How well do first-principles methods describe AgCuVO4 (Pnma)?

Debye temperature
- calculated, DFT-r2SCAN: 352 K
- experiment: 342 K (orthorhombic, powder, calorimetric, relaxation calorimetry)